Calculated properties

TaRh2Co in Ama2 was studied in PET-OMat-S (machine-learned potential), where its volume equals 14.0 Å³ per atom.
Mg4Hg3S6Se in R3m was studied in r²SCAN, where its volume equals 24.6 Å³ per atom.
Within rigid-ion Morse (force field), Ba3NiO4 in R-3c is found to have a volume of 18.9 Å³ per atom.
Within r²SCAN, Ca3HfTiO7 in I4mm (at p = 4 GPa) is found to have a volume of 12.7 Å³ per atom.
Within LAK, GaScO3 in R3m is found to have a volume of 11.9 Å³ per atom.
Within PET-OMat-S (machine-learned potential), CeSF in P4/nmm is found to have a volume of 18.4 Å³ per atom. As measured, it has a volume of 18.45 Å³/atom (diffraction).
Au in Fm-3m (+0.75% biaxial strain in the (111) plane) was studied in rSCAN, where its volume equals 17.8 Å³ per atom. As measured, unstrained Au (Fm-3m) has a volume of 16.88 Å³/atom (293 K, diffraction).
YNiLi in Pmma was studied in r²SCAN, where its volume equals 21.1 Å³ per atom.
Within PET-MAD-S 1.6 (machine-learned potential), Ba2IrCuZn4 in Amm2 is found to have a volume of 22.5 Å³ per atom.
SeO2 in Pmc21 ((010) in-plane biaxial strain of +1%) was studied in CHGNet 0.3.0+D3(BJ) (machine-learned potential) (remark: doubtful: it relaxed to a cell whose proportions differ from the given one's by over 8%), where its volume equals 13.9 Å³ per atom. Experiment gives unstrained SeO2 (P42/mbc) a volume of 14.75 Å³/atom (286 K, diffraction).
AgTaF6 in P42/mcm was studied in r²SCAN, where its volume equals 14.7 Å³ per atom. In the lab, it shows a volume of 14.98 Å³/atom (diffraction).
Sc4ZnAuAg6 in I4mm was studied in PET-OMat-S (machine-learned potential), where its volume equals 18.8 Å³ per atom.
Within rev-vdW-DF2, BiNS2F6 in Cmmm (remark: doubtful: two programs disagree under rev-vdW-DF2) is found to have a volume of 17.3 Å³ per atom.
La2NiP in Pnma was studied in PBEsol, where its volume equals 22.5 Å³ per atom.
Within r²SCAN, Hf2Ru in I4/mmm is found to have a volume of 18.4 Å³ per atom.
Within PBEsol, FeMo in Pm-3m is found to have a volume of 13.1 Å³ per atom.